Computed values

1. anatase-type zirconium dioxide (space group I41/amd), (110) biaxial strain, ε = +1.2%: CAM-B3LYP calculated min. direct gap 8.994 eV [measured: unstrained ZrO2 (monoclinic, P21/c): smallest direct gap 5.3 eV (electron energy loss spectroscopy)]
2. ordered Na0.5Li1.5BeTe2 (space group Cm): r2SCAN orientationally averaged effective hole mass (harmonic average) 0.500 mₑ, frequency of the highest optical mode at Γ in the computed cell 443.4 cm^-1